Calculated properties

| compound | symmetry | case | functional | remark | result | experiment |
|---|---|---|---|---|---|---|
| TaWCu2Rh2 | Imm2 | - | r²SCAN | - | cell volume per atom 14.0 A^3/atom | - |
| chalcopyrite CuInTe2 | - | -1.5% uniaxial strain parallel to [001] | GGA-PBEsol | doubtful: the gap is so narrow that the bands may be crossed or inverted | calculated bandgap 0.05 eV | unstrained CuInTe2 (chalcopyrite, I-42d): band gap 0.95 eV (298 K) |
| C2H6S2 | P212121 | sheared by +4.5% between the [100] and [010] axes | PBEsol+D3 | - | calculated bandgap 3.93 eV | - |
| Pd5Li2Sb | I4/mmm | - | HSE | - | density of states within about 0.2 eV of the Fermi energy 0.319 states/eV per atom | - |
| 6R-TaS2 | - | sheared by +3.6% between the [11-20] and [0001] axes | LDA | - | density of states within about 0.2 eV of the Fermi energy 0.595 states/eV per atom | - |
| Cr7Ni | Im-3m | - | r²SCAN | doubtful | calculated bandgap 0.00 eV | - |
| KLuTe2 | P63/mmc | - | GGA-PBEsol | - | total (electronic + ionic) dielectric constant 13.4 | - |
| PbGe14Si | P3m1 | - | r²SCAN | - | cell volume per atom 23.7 A^3/atom | - |
| B-Ta2O5 | - | - | evGW0@r2SCAN | - | calculated bandgap 4.93 eV | Ta2O5 (phase not stated): band gap 3.9 eV |
| La3Te4 | R-3m | - | optB88-vdW | - | E_form -1.54 eV atom⁻¹ | - |
| Cd4Hg2SeTe5 | Cm | at 3 GPa | r²SCAN | - | cell volume per atom 32.2 A^3/atom | - |
| CaPt2Au4 | I4/mmm | -2.4% uniaxial strain parallel to [110] | GGA-PBEsol | - | calculated bandgap 0.00 eV | - |
| KCoF3 | P4/mmm | - | HSE | - | largest on-site spin moment 2.775 μB | ordered moment 3.33 μB (powder, for Co, neutron diffraction) |
| Co2Cu2Ni3 | R3m | - | EAM (force field) | - | C44 59.96 GPa; Poisson's ratio (Voigt–Reuss–Hill average) 0.302; aggregate compressional wave velocity V_P 5.292 km/s; aggregate shear-wave velocity V_S 2.817 km/s; θ_D from elastic constants 418.5 K | - |
| Na3Mn2BiO6 | C2 | +1.5% biaxial strain in the (001) plane | PBEsol+DMFT | - | long-time d-shell moment in the paramagnet (maximum over sites) 3.918 μB; largest equal-time local magnetic moment of any d shell 3.990 μB | - |
| Rh2CoSn | I4/mmm | - | MVS | - | magnetic moment per atom 0.66 μ_B/atom | saturation moment per atom 0.61 μB |